First-principles data

| Compound | Symmetry | Case | Functional | Average volume per atom [Å³/atom] | measured |
|---|---|---|---|---|---|
| Ga₂MgSSe₃ | P1 | -1% uniaxial strain along [001] | PET-OMAD-S (machine-learned potential) | 24 | - |
| silver bismuth diselenide (AgBiSe₂) | R3m | - | PET-MAD-S 1.6 (machine-learned potential) | 31 | AgBiSe2 (R-3m): volume = 24.77 Å³/atom (diffraction) |
| WTiCu₆Se₈ | F4̄3m | - | PET-OMAD-S (machine-learned potential) | 21 | - |
| ZrSn₂Ge₃Se₁₂ | P1 | - | r2SCAN | 30 | - |